At the r²SCAN+rVV10 level, the (0001) surface of CaMg2Cl6 [R-3] shows a surface energy per unit area of 0.1 J/m2.
At the r2SCAN level, Zr3Ga9H [Cm] shows a cell volume per atom of 16 Å³ per atom.
According to band alignment (HSE06, as a correction to r²SCAN+rVV10), the (001) surface plane of tetragonal bismuth oxide iodide [P4/nmm, tetragonal] (against: InP) has a barrier height for electron injection from InP (HSE06) of -0.47 eV, a hole barrier height Φh from InP (HSE06) of 1.38 eV and a HSE06 limiting barrier height for carriers from InP of -0.47 eV.
According to r2SCAN, Pr₂Co₂I [P6₃/mmc, hexagonal] (remark: 4f moments left out; the magnetic order is undecided) has a net spin moment of 0.5 Bohr magnetons per atom.
At the r2SCAN level, LuFeB₄ [Pbam, orthorhombic] (remark: the magnetic order is undecided) shows a net spin moment of 0.0 Bohr magnetons per atom.
At the r2SCAN level, ZnAlF5 [C2/c] shows a ρ_calc of 3.95 g/cm^3, a formation energy with respect to competing phases of 41 meV atom⁻¹ and a cohesive energy of 4.63 eV/atom.
According to r2SCAN, indium tellurate [P321, trigonal] has a ρ_calc of 6.76 g/cm^3, a formation energy with respect to competing phases of -96 meV atom⁻¹ and a cohesive energy of 4.26 eV/atom.
At the r²SCAN+rVV10 level, K₂Li₄O₃ [I4/mmm, tetragonal] shows a cell volume per atom of 11 Å³ per atom.
According to r2SCAN, MgZrAs₂ [I4₁/amd, tetragonal] has a net spin moment of 0.0 Bohr magnetons per atom.
At the PBE level, Cu3Au-type PdCu₃ shows a net spin moment of 0.0 Bohr magnetons per atom.
According to r²SCAN, 800 °C-grown Ge with 10^20.28/cm³ Ga doping has a log₁₀(p/cm⁻³) of 20.28, an acceptor ionisation energy of 0.00847 eV, a log10 dopant solubility [cm^-3] of 20.88 and a supersaturation (μ − μ_sat) of -0.496 eV.
At the r2SCAN level, Li₂Ca₄O₅ [P3̄m1, trigonal] shows a hole polaron level above the VBM of 1.64 eV and an EST (hole) of 0.42 eV.
At the r²SCAN+rVV10 level, Cs2Cu4O3 [C2/m] shows a ΔHf of -0.8 eV/atom.
According to HSE06, with the vacuum from r²SCAN+rVV10, the (100) surface plane of PbHfO₄ [Cmmm, orthorhombic] has an ionisation energy calculated with HSE06 of 8.57 eV and an electron affinity χ calculated with HSE06 of 6.00 eV.
According to r2SCAN, a neutral B vacancy (V_B) in calcite-type aluminum orthoborate (B-rich regime) has a defect formation enthalpy ΔHf of 10.7 eV.
According to r²SCAN+rVV10, thallium(I) tetrafluoroborate [Pnma, orthorhombic] has a ΔHf of -2.8 eV/atom.
Experimentally, LaAs (Fm-3m) has a cohesive energy of 1039 kJ/mol (heats of formation). According to PBE, rock-salt LaAs [Fm-3m] has a ρ_calc of 5.98 g/cm^3, a formation energy with respect to competing phases of -318 meV atom⁻¹, a cohesive energy of 5.17 eV/atom and an electronic density of states at the Fermi level N(EF) of 0.06 per eV per atom.
According to HSE06, Cu₂MgGeTe₄ [I4̄, tetragonal] has a calculated direct band gap of 0.84 eV.
According to r²SCAN+rVV10, Ag2ZrBr6 [R-3] has a ΔHf of -1.1 eV/atom.
According to r2SCAN, CsCl-type YCu has a net spin moment of 0.0 Bohr magnetons per atom.
At the rev-vdW-DF2 level, Sn₂SeS [P2₁/m, monoclinic] shows a ΔHf of -0.5 eV/atom.
At the r2SCAN level, Al2O3: α-Al2O3 with 1 Hf, 2 O and 1 H added, and 1 Al removed, in charge state +2, structure e82878 shows an energy change from the start of -0.61 eV.
At the r²SCAN+rVV10 level, Rb₂RaO₂ [P3̄m1, trigonal] shows a ΔHf of -1.7 eV/atom.
According to r2SCAN, RbPaO₃ [R3̄, rhombohedral] has a cell volume per atom of 20 Å³ per atom.
At the PBEsol level, Si: the Si(001) surface with 3 Ge added, structure 6394f3 shows an energy change from the start of -0.36 eV.
At the HSE06+D3 level, ZnScON [P3m1, trigonal] shows a calculated Eg of 4.0 eV.
According to r2SCAN, ScW₂B₆ [P6/mmm, hexagonal] has a cell volume per atom of 9 Å³ per atom.
Experimentally, CdSe (P63mc) has a band gap of 1.8 eV (0 K). According to HSE06, wurtzite cadmium selenide has a calculated Eg of 1.5 eV.
At the r2SCAN level, Ba₂PdAu [Fm3̄m, cubic] shows a net spin moment of 0.0 Bohr magnetons per atom.
Experiment gives MgTiO3 (R-3) a formation enthalpy of -1570 kJ/mol (298 K, Kubaschewski's thermochemical tables). According to r2SCAN, geikielite (magnesium metatitanate) has a ΔHf of -3.3 eV/atom.
At the r2SCAN level, the (010) surface plane of Sr₂MgGe₂ [Cmcm, orthorhombic] shows a surface energy per unit area of 0.4 J/m2.
At the PBEsol against the same mixture level, Au3P2 [R-3m] (compare: mixture) shows an E(compound) − E(competing-phase mixture) in PBEsol of -17 meV atom⁻¹.